* CsSbF6 in P3m1: PBE0 calculated E_gap 8.81 eV
* manganese metavanadate in P21/c: r2SCAN+U volume 10.5 Å³/atom; vs observed: MnV2O6 (C2/m): volume = 11.39 Å³/atom (diffraction)